Computed values

When unstrained YCuTe2 (low-temperature trigonal, P-3m1) is measured, the band gap is 0.6 eV (ceramic).
Q: What does PBE0 give for YCuTe2 [P3m1] (+1.2% biaxial strain in the (10-10) plane)?
A: The calculated band gap is 1.76 eV.

Task: estimate the DFT-r2SCAN result for PbCo3MnSi3 [R3].
Answer: calculated band gap 0.00 eV

Q: What does vdW-DF-cx give for PtSnS4 [P2/m]?
A: The calculated band gap is 0.56 eV.

Experiment gives Ta3Sn (Pm-3n) a band gap of 0 eV (A15, a metal, no gap).
Q: What does DFT-PBEsol give for Ta3Sn [Pm-3n]?
A: The calculated band gap is 0.00 eV.